## triclinic GeMoO₄ (P1̄, No. 2)
HSE06 hybrid DFT results
calculated minimum direct band gap: 1.87 eV

## monoclinic ordered Ta₀.₅Nb₀.₅Sb (C2/m, No. 12)
r²SCAN+rVV10 results
formation enthalpy: -0.24 eV/atom

## monoclinic NiAu₄S₃ (C2/c, No. 15)
r2SCAN meta-GGA results
calculated density: 9.38 g/cm³
decomposition energy (negative if stable): 38 meV/atom
energy of cohesion: 3.57 eV/atom

## monoclinic CdAlSbSe (Cc, No. 9)
r²SCAN+rVV10 results
calculated energy gap: 1.23 eV

## cubic Fe₂CoPd (Fm3̄m, No. 225), (100) facet
r2SCAN meta-GGA results
work function φ: 4.03 eV

## tetragonal ZrMoO₅ (P4/n, No. 85)
r²SCAN+rVV10 results
net magnetization: 0.00 μB per atom

## Cu3Si2Bi3 (P-31m)
r²SCAN+rVV10 results
net magnetization: 0.00 μB per atom

## GaSe (C2/m)
vdW-DF-cx results
net magnetization: 0.00 μB per atom

## triclinic Cs₈Na₂Pb₂(N₃)S₆ (P1̄, No. 2)
r2SCAN meta-GGA results
volume: 35.5 A^3/atom

## orthorhombic La₂TbTiO₆ (Ibca, No. 73)
r²SCAN+U results
remark: 4f moments left out; the magnetic order is undecided
largest site-resolved magnetic moment: 0.70 μ_B
net magnetization: 0.00 T
ferromagnetic stabilization energy relative to the lowest competing magnetic order: 0.0 meV per magnetic atom

## orthorhombic Ta₃Ru₅ (Pbam, No. 55)
r2SCAN meta-GGA results
calculated density: 14.29 g/cm³
decomposition energy (negative if stable): -47 meV/atom
energy of cohesion: 7.32 eV/atom
Fermi-level density of states: 0.34 per eV per atom

## orthorhombic LaSbO₃ (Pnma, No. 62)
HSE06 hybrid DFT results
calculated energy gap: 1.94 eV

## cubic perovskite barium bismuth oxide
r2SCAN meta-GGA results
mass loss as O₂ in the first decomposition step: 2.0 %

## monoclinic ScMoO₄F (C2/c, No. 15), (110) facet
r2SCAN meta-GGA results
surface formation energy: 0.46 J/m^2

## triclinic Fe₃Si₄O₁₂ (P1, No. 1)
r²SCAN+U+rVV10 results
calculated density: 3.47 g/cm³

## cubic Mg₃VO₄ (Pm3̄m, No. 221)
HSE06 hybrid DFT results
largest site-resolved magnetic moment: 2.19 μ_B
net magnetization: 0.00 T
ferromagnetic stabilization energy relative to the lowest competing magnetic order: -108 meV per magnetic atom

## tetragonal RbNaO (P4/nmm, No. 129)
r2SCAN meta-GGA results
net magnetization: 0.00 μB per atom

## trigonal SrZn₃O₄ (P3₁21, No. 152)
r2SCAN meta-GGA results
volume: 13.1 A^3/atom

## orthorhombic BiIr₂O₇ (Pca2₁, No. 29)
r²SCAN+rVV10 results
volume: 11.6 A^3/atom

## Mg2InRuO6 (R3)
r2SCAN meta-GGA results
spin-spiral energy gain over the lowest collinear state: 0.8 meV per magnetic atom
spin-spiral rotation angle per unit length: 247 ° per nm
pitch length of the magnetic spiral: 15 angstrom

## triclinic Mg₃O₂(SeO₃) (P1̄, No. 2)
r²SCAN+rVV10 results
formation enthalpy: -2.25 eV/atom

## AgC2Sb (C2/m)
r²SCAN+rVV10 results
calculated density: 6.41 g/cm³
decomposition energy (negative if stable): 49 meV/atom
energy of cohesion: 5.30 eV/atom
Fermi-level density of states: 0.17 per eV per atom

## kappa-gallium sesquioxide
the learned potential PET-MAD, at its own relaxed structure and not DFT's results
mean atomic volume of the MLFF-optimized structure: 10.16 A^3/atom
MLFF-predicted E_form after MLFF relaxation: -2.076 eV/atom
ML-potential decomposition energy (negative if stable, all structures relaxed with the same potential): 16 meV/atom
lab value: Ga2O3 (C2/m): volume 10.44 Å³/atom (273 K, diffraction), formation enthalpy -1089 kJ/mol (298.15 K)

## monoclinic NaSr₆Ni₃O₁₂ (C2, No. 5)
r²SCAN+U results
formation enthalpy: -2.20 eV/atom